Calculated properties

When ordered Si₀.₅Ge₀.₅ in I2₁2₁2₁ is calculated with DFT (LDA), the energy of formation is 0.01 eV/atom.
We ran DFT (LDA) on C2 Ca3 Cd2 Hf3 in P-4m2 (under biaxial strain of +3% in the (001) plane) (remark: doubtful: the average over energy may be far from the value at the Fermi level itself, and can even change the other way) and found that its density of states within about 0.2 eV of the Fermi level is 0.890 states/eV per atom.
When half-Heusler TiCoSb ([110] axis strained uniaxially by -2.4%) is calculated with DFT-PBEsol, the lowest optical phonon at the zone centre (negative if imaginary) is 235.3 cm⁻¹, the mean electronic relative permittivity is 19.76 and the long-wavelength refractive index (mean over directions) is 4.446.
When Ag1 O3 Ta1 in Pm-3m is calculated with DFT-r2SCAN, the theoretical smallest direct gap is 2.607 eV.
When Sc2CH2 in I-4m2 is calculated with DFT-HSE06, the theoretical band gap is 1.57 eV.
We ran DFT-PBEsol on orthorhombic ZnGeN₂ in Pna2₁ and found that its energy of formation is -0.50 eV/atom.
We ran SevenNet-0 (machine-learned potential) on Ga4 Mg1 O8 Zn1 in F-43m and found that its bulk modulus is 161 GPa.
We ran DFT-r2SCAN on F1 Ti1 in F-43m (under an applied pressure of 10 GPa) and found that its density of states within about 0.2 eV of the Fermi level is 1.203 states/eV per atom and its mean Fermi velocity is 2.312 10⁵ m/s.
When Cu3 Mg1 O4 in P-43m (under an applied pressure of 16 GPa) is calculated with DFT (LDA) (remark: doubtful), the volume is 10.1 Å³/atom.
We ran DFT-PBE on Cd1 N2 Rb1 Sc1 in P-4m2 (remark: without LO-TO splitting) and found that its top optical phonon is 498 cm-1.
We ran DFT-PBE on Nb1 O6 Sr2 Zr1 in I4/m (under biaxial strain of -2.4% in the (100) plane) and found that its density of states within about 0.2 eV of the Fermi level is 0.237 states/eV per atom, its energy relative to the unstrained cell is 15.88 meV/atom and its mean in-plane stress, positive in tension is -7.902 GPa.
We ran PBE+D3(BJ) on Sb2 Te3 in R-3m (under biaxial strain of -1.5% in the (0001) plane) and found that its lowest optical phonon at the zone centre (negative if imaginary) is 52.01 cm⁻¹.
When ZrTiS4 in I-4m2 (+2% biaxial strain in the (110) plane, other dimensions held) is calculated with DFT-PBEsol, the mean distance to the nearest neighbour is 2.440 Å, the shortest distance from Zr to its first shell of neighbours is 2.505 Å and the longest distance from Zr to its first shell of neighbours is 2.525 Å.
When Al2 As5 Ga2 In1 in Cm is calculated with DFT-r2SCAN, the volume is 23.8 Å³/atom.
We ran DFT-PBEsol on orthorhombic ZnSiN2 in Pna21 (remark: doubtful) and found that its hole mass (harmonic mean over directions) is 1.198 m_e.
In the lab, Co2MnGa (Fm-3m) shows a Debye temperature of 360 K (L21 full Heusler, single crystal, calorimetric, specific heat). We ran DFT-r2SCAN on full-Heusler Co₂MnGa and found that its elastic Debye temperature is 501.1 K.